First-principles data

## 15R-carborundum (R3m)
PET-MAD-S 1.6 (machine-learned potential) results
mean atomic volume: 10 A^3/atom
measured: SiC (P3m1): volume = 10.35 Å³/atom (diffraction)

## cubic caesium silver antimony bromide, -2% biaxial strain in the (001) plane
r²SCAN results
calculated lowest direct bandgap: 2.173 eV

## monoclinic In2GeSiO7 (Cm)
GGA-PBEsol results
shortest Ge–neighbor distance in the first coordination shell: 1.750 angstrom
longest Ge bond length in the first coordination shell: 1.761 angstrom

## monoclinic Pt3NiGeSi3 (Pm), at 8 GPa
GGA-PBE results
unit cell dimension a: 5.512 angstrom
b: 3.521 angstrom
unit cell dimension c: 5.914 angstrom
density: 11.59 g/cm³
mean nearest-neighbour (NN) spacing: 2.374 angstrom
shortest Ge–neighbor distance in the first coordination shell: 2.414 angstrom